formula & space group & system & method & computed minimum direct energy gap [eV] & measured \\
\hline
thallium(I) sulfide & P$\bar{3}$m1, No. 164 & on the lattice of Tl2Se & HSE06 & 0.740 & unstrained Tl2S (R-3): band gap 1.0 eV (approximate) \\
InAlB2P4 & Pmm2 & at 5 GPa & HSE06 & 1.005 & - \\
NaBC & P63/mmc & -1.5% biaxial strain in the (0001) plane & LDA & 0.688 & - \\
Rb$_{2}$KTeH & P4/mmm, No. 123 & +2% uniaxial strain along [100] & SG4 & 2.541 & - \\
Ga$_{3}$AlBAs$_{5}$ & R3m, No. 160 & on the lattice of Ga3AlBP5 & HISS & 1.401 & - \\
Ca2Zn2OSe2F2 & I4/mmm & - & HSE06 & 3.701 & - \\
scheelite-type BaWO4 & I41/a & -3% biaxial strain in the (001) plane, other dimensions held & GW (G₀W₀@HSE06) & 7.615 & - \\
tetragonal yttrium niobate & I4$_{1}$/a, No. 88 & - & r2SCANh & 5.493 & YNbO4 (C2/c): band gap 4.1 eV (powder, absorption edge and luminescence excitation) \\
BaCa2As2 & P-3m1 & - & revM11 & 6.779 & - \\
MgZn4SSe4 & I-4m2 & on the lattice of CdZn4SSe4 & HSE06 & 2.594 & - \\
Cs$_{2}$AgCl$_{7}$ & I4/mmm, No. 139 & +2.4% uniaxial strain along [001], other dimensions held & DD-RSH-CAM & 2.609 & - \\
HfSH2 & R3m & on the lattice of HfSeH2 & HSE06 & 1.334 & - \\